wurtzite cadmium(II) sulfide, +2.4% biaxial strain in the (0001) plane by DFT-LDA => volume 24.3 A^3/atom [measured: unstrained CdS (P63mc): volume = 25.12 Å³/atom (diffraction)]
trigonal CdSnSb$_{2}$ (No. 156), +3% uniaxial strain along [0001] by PBE+rVV10L => density of states within about 0.2 eV of the Fermi energy 0.313 states/eV per atom, strain energy 4.857 meV atom⁻¹, uniaxial tensile stress (negative in compression) 1.517 GPa
ScInN2 (C2/m) by HSE06 hybrid DFT => calculated direct band gap 2.605 eV
YCrO3 (R-3c) by r2SCAN meta-GGA => calculated direct band gap 2.554 eV
HfTi3O8 (I-42m) by DFT (PBEsol) => lowest Γ-point phonon frequency excluding acoustic modes (imaginary reported as negative) -88.47 1/cm, ε$_{∞}$ (isotropic average) 7.071, zero-frequency electronic refractive index (directional average) 2.659, birefringence Δn (n$_{e}$ − n$_{o}$) -0.341
tungsten(IV) sulfide, two-dimensional structure by r2SCAN meta-GGA => lowest Γ-point phonon frequency excluding acoustic modes (imaginary reported as negative) 293.7 1/cm
orthorhombic Pb$_{5}$ZrMn$_{4}$O$_{15}$ (No. 25) by PBE+U => largest local magnetic moment (spin contribution) 3.330 Bohr magnetons
monoclinic GeSi$_{3}$ (No. 10), +2.4% biaxial strain in the (001) plane, other dimensions held by HSE06@PBE (remark: doubtful: a single step from semilocal orbitals may not be sound here) => calculated energy band gap 0.69 eV